Computed values

Calculations on Cr4GeC2As (P-6m2, no. 187) with GGA-PBEsol yield a lattice constant a of 2.934 angstrom, a lattice constant c of 11.66 angstrom, a mass density of 7.248 g/cc, an average distance from each atom to its closest neighbor of 2.115 angstrom and a separation of the closest pair of atoms of 1.965 angstrom.

Calculations on Al replacing Zn (Al_Zn) in MgCdZn2O4 (Pmm2, no. 25) (1 out of 8) with vdW-DF-C09 yield a calculated maximum bandgap in the neighbourhood of the Fermi energy of 0.835 eV and a calculated E_LUMO − E_HOMO of 0.000 eV.

With HSE06, we obtain for Y4IrSi7 (Cmcm) (far pair) (remark: doubtful) a density of electronic states g(E) within roughly 0.4 eV on either side of the Fermi level of 0.281 states/eV per atom.

With r2SCAN+rVV10, we obtain for Pt substituting for Ni in HfTiNi4 (F-43m) (1 in 16) a density of electronic states g(E) within roughly 0.4 eV on either side of the Fermi level of 0.958 states/eV per atom.

With r²SCAN, we obtain for BaRuIrO6 (P312, no. 149) a calculated electronic band gap of 0.00 eV.

Calculations on Bi12SnO20 (I23, no. 197) with r²SCAN yield a lattice constant a of 10.26 angstrom.

With optB86b-vdW, we obtain for Ir replacing Pt (Ir_Pt) in Pt2PdSi4 (R-3m, no. 166) (1 out of 8) (remark: doubtful: it includes the strain energy of another functional's geometry) a ΔE_sub of -0.09 eV.

Calculations on Sn replacing Li (Sn_Li) in ferroelectric LN (1 out of 8) with r²SCAN yield a ΔE_sub of 5.10 eV.

With LDA, we obtain for the BaCaZnBi2 (100) surface (Cmc21, no. 36) (slab thickness = 4.8 Å) (remark: doubtful: it includes the strain energy of another functional's geometry) a surface energy γ of 0.77 J/m^2.

Calculations on the (010) surface of LaTaN2O (P21/m) (7.8 Å film) with GGA-PBEsol yield a surface energy γ of 1.03 J/m^2.

Calculations on Bi substituting for Te in Rb2KTeH (P4/mmm) (1 in 8) with MS0 (remark: doubtful: it includes the strain energy of another functional's geometry) yield a ΔE_sub of 2.81 eV.

With r²SCAN, we obtain for K4Sr3CdBi4 (I-42m, no. 121) a ΔH_f of -0.75 eV per atom.

Calculations on Re replacing Si (Re_Si) in CaF2-type cobalt disilicide (1 out of 16) with HSE06 yield a density of electronic states g(E) within roughly 0.4 eV on either side of the Fermi level of 0.230 states/eV per atom.

With r²SCAN, we obtain for Pb replacing Mn (Pb_Mn) in MnCo2Sn (Fm-3m, no. 225) (1 out of 8) a density of electronic states g(E) within roughly 0.4 eV on either side of the Fermi level of 0.509 states/eV per atom, a spin polarisation of the electronic states near the Fermi level of -3.41 %, a total spin magnetic moment of the cell of 39.27 μ_B and a largest local magnetic moment (spin contribution) of 3.585 μ_B.

With PET-OMAD-S (machine-learned potential), we obtain for CsRbV2N4 (F-43m, no. 216) a K_0 of 111 GPa.

With CHGNet 0.3.0 (machine-learned potential), we obtain for alpha-B (R-3m) a V/N of 7.3 A^3/atom. In experiments on B (R-3m), the volume is 7.32 Å³/atom (diffraction).

Calculations on As substituting for S (site 3 of 5) in Ge4Sb4S5Te5 (Cm) (20% As) with LDA yield a calculated E_LUMO − E_HOMO of 0.000 eV.

With GGA-PBEsol, we obtain for the Mg2TiAu3 (110) surface (P4/mmm, no. 123) (slab thickness = 8.9 Å) a magnetic moment per atom of 0.13 μB/atom.

With GGA-PBEsol, we obtain for Ga3AlSeTe5 (Cm, no. 8) a K_0 of 26 GPa.

Calculations on Nb3WSi2C6 (P3m1, no. 156) with HSE06 yield a density of electronic states g(E) within roughly 0.4 eV on either side of the Fermi level of 0.306 states/eV per atom.

With r²SCAN, we obtain for the neutral Ir self-interstitial (Ir_i) in Ba2Ir3AgSn4 (P-4m2, no. 115) (calculated in a cell of 30 atoms) a density of electronic states g(E) within roughly 0.4 eV on either side of the Fermi level of 0.597 states/eV per atom.

With r²SCAN, we obtain for a neutral Rh vacancy (V_Rh) (next to 6 Ga, 6 Rh and 2 Sc) in ScRh6Ga5 (C2/m, no. 12) (calculated in a cell of 36 atoms) a mean radial displacement of the defect's first coordination shell (positive outward) of -0.045 angstrom and a greatest distance moved by any host atom of 0.150 angstrom.

Calculations on ferrous sulphate (Pmn21, no. 31) with GGA-PBEsol (remark: not the ground state) yield a largest local magnetic moment (spin contribution) of 3.458 μ_B. In the lab, FeSO4 (CrVO4 type, Cmcm) shows an ordered moment of 4.1 μB (for Fe).

Calculations on the CaLa4Au5 (101) surface (P4/mmm, no. 123) (slab thickness = 10.8 Å) with PET-OMAD-S (machine-learned potential) yield a surface energy γ of 1.00 J/m^2.